tetragonal BTO (P4mm) by MS2 → cell parameter a 3.971 angstrom, cell parameter along the c axis 4.070 angstrom [lab value: a = 3.99, c = 4.03 Å (tetragonal perovskite)]
ErPt3 (Pm-3m) by r²SCANh → cell parameter a 4.056 angstrom [lab value: a = 4.052 Å (X-ray powder diffraction)]
titanium(IV) chloride (P21/c) by vdW-DF2 → cell parameter a 9.835 angstrom, b-axis lattice constant 6.567 angstrom, cell parameter along the c axis 9.845 angstrom, β 102.00 °
orthorhombic potassium thioantimonate by vdW-DF3-opt2 → cell parameter a 10.562 angstrom, b-axis lattice constant 11.186 angstrom, cell parameter along the c axis 7.626 angstrom [lab value: a = 10.731, b = 11.279, c = 7.709 Å (powder, 295 K, synchrotron X-ray diffraction, on the paper's own axes)]